ordered InSe0.5S0.5 [R3m, #160]
functional: PBE+D3(BJ)
volume: 27.5 Å³/atom

AlB7N6As2 [Pm, #6]
functional: optB88-vdW
volume: 12.7 Å³/atom

TaSbO5 [I4mm, #107]
functional: PET-MAD-S 1.6 (machine-learned potential)
volume: 18.3 Å³/atom

mercury sulfide [P63mc, #186]
functional: r2SCAN meta-GGA
volume: 26.2 Å³/atom
experimental value: HgS (F-43m): volume = 25.05 Å³/atom (diffraction)

ordered Cd0.5Hg0.5S [P3m1, #156], +2% [0001] uniaxial strain
functional: PET-MAD-S 1.6 (machine-learned potential)
volume: 25.9 Å³/atom

InGa5As5Sb [P3m1], +1.2% biaxial strain in the (0001) plane
functional: GFN1-xTB (tight binding)
volume: 25.5 Å³/atom

WGeO4 [Pnna, #52]
functional: PET-OMAD-S (machine-learned potential)
volume: 13.0 Å³/atom

orthorhombic MgSiN2 [Pna21], +2% biaxial strain in the (010) plane
functional: r2SCAN meta-GGA
volume: 10.9 Å³/atom